{"compound": "NaFeAs", "space_group": "P4/nmm", "system": "ε_biax = -2% in the (001) plane", "method": "GGA-PBE", "largest local spin magnetic moment μ_spin [μB]": 1.687, "elastic strain energy [meV atom⁻¹]": 4.412, "mean in-plane stress σ∥ (positive = tensile) [GPa]": -1.965, "expt.": "NaFeAs (P4/nmm): ordered moment = 0.1 μB (for Fe, roughly, in the orthorhombic phase that forms on cooling)"}
{"compound": "LiYCu4", "space_group": "F-43m", "method": "LDA", "enthalpy of formation [eV atom⁻¹]": -0.2}
{"compound": "BaGd", "space_group": "Pm-3m", "system": "+2% biaxial strain parallel to (001), zero out-of-plane strain", "method": "r²SCAN", "magnetic moment per atom [μB per atom]": 4.0}
{"compound": "MgSO4", "space_group": "Cmcm", "method": "LDA", "calculated minimum direct band gap [eV]": 5.855}
{"compound": "HfB2", "space_group": "P6/mmm", "system": "on the lattice of AlB2", "method": "PET-OMAD-S (machine-learned potential)", "C44 [GPa]": 369.8, "ν_VRH": 0.200, "polycrystalline longitudinal sound velocity [km/s]": 7.945, "transverse sound velocity vt of the polycrystalline aggregate [km/s]": 4.864, "Debye temperature ΘD from the average sound velocity [K]": 784.8, "expt.": "unstrained HfB2 (P6/mmm): Poisson's ratio = 0.12 (298 K), Debye temperature = 550 K"}
{"compound": "Mg2CdZnO4", "space_group": "P4/mmm", "system": "ε_biax = -2% in the (110) plane", "method": "PBE+D3", "calculated minimum direct band gap [eV]": 2.386}
{"compound": "BN", "space_group": "Fmm2", "method": "LDA", "remark": "without LO-TO splitting", "top zone-centre optical mode [cm-1]": 1395, "expt.": "BN (hexagonal, P63/mmc): highest zone-centre phonon = 1370 cm⁻¹ (Lorentz oscillator parameters from literature infrared data)"}
{"compound": "hexagonal-diamond Ge", "space_group": "P6_3/mmc", "method": "GFN1-xTB (tight binding)", "V/N [Å3/atom]": 24, "expt.": "Ge (Fd-3m): volume = 22.64 Å³/atom (298 K, diffraction)"}
{"compound": "CdZnSe2", "space_group": "R3m", "system": "+3% biaxial strain parallel to (0001), zero out-of-plane strain", "method": "RPBE", "elastic strain energy [meV atom⁻¹]": 14.29, "mean in-plane stress σ∥ (positive = tensile) [GPa]": 2.591}
{"compound": "MgZnSc4O8", "space_group": "F-43m", "system": "+1.2% uniaxial strain along [001]", "method": "r²SCAN", "ρ [g/cm^3]": 3.917, "⟨dNN⟩ [Å]": 2.053, "minimum first-shell distance around Sc [Å]": 2.111, "maximum distance from Sc to its first-shell neighbors [Å]": 2.131, "average strain perpendicular to the loading direction [%]": -0.395}
{"compound": "HInO2", "space_group": "Pmn2_1", "method": "TPSS", "calculated bandgap [eV]": 2.2, "expt.": "optical gap = 3.7 eV (at an unstated temperature, by diffuse reflectance, on a powder)"}
{"compound": "LiAuCl2", "space_group": "P3m1", "method": "GGA-PBE", "ρ [g/cm^3]": 4.836, "⟨dNN⟩ [Å]": 2.379, "cell parameter a [Å]": 3.978, "c-axis lattice parameter [Å]": 6.887, "mean distance d_avg of the 4 nearest atoms from the Au site [Å]": 2.621}
{"compound": "Ta2O5", "space_group": "Pbam", "system": "sheared by +3.38% between the [010] and [100] axes", "method": "GGA-PBEsol", "⟨dNN⟩ [Å]": 1.864, "minimum first-shell distance around O [Å]": 1.816, "maximum distance from O to its first-shell neighbors [Å]": 2.048}
{"compound": "ZrTiSe4", "space_group": "P2_1/m", "method": "GGA-PBEsol", "ρ [g/cm^3]": 5.940, "⟨dNN⟩ [Å]": 2.605, "cell parameter a [Å]": 6.779, "cell length b [Å]": 3.787, "c-axis lattice parameter [Å]": 10.44, "conventional unit cell angle β [degrees]": 108.3}
{"compound": "TaCoCuAl", "space_group": "P4mm", "method": "GGA-PBE", "ρ [g/cm^3]": 10.16, "⟨dNN⟩ [Å]": 2.532, "cell parameter a [Å]": 2.842, "c-axis lattice parameter [Å]": 6.688, "mean distance d_avg of the 13 nearest atoms from the Ta site [Å]": 2.796}
{"compound": "cubic GaAs", "system": "[111] axis strained uniaxially by +2%", "method": "vdW-DF-cx", "elastic strain energy [meV atom⁻¹]": 3.605, "σ (uniaxial, tension positive) [GPa]": 2.375}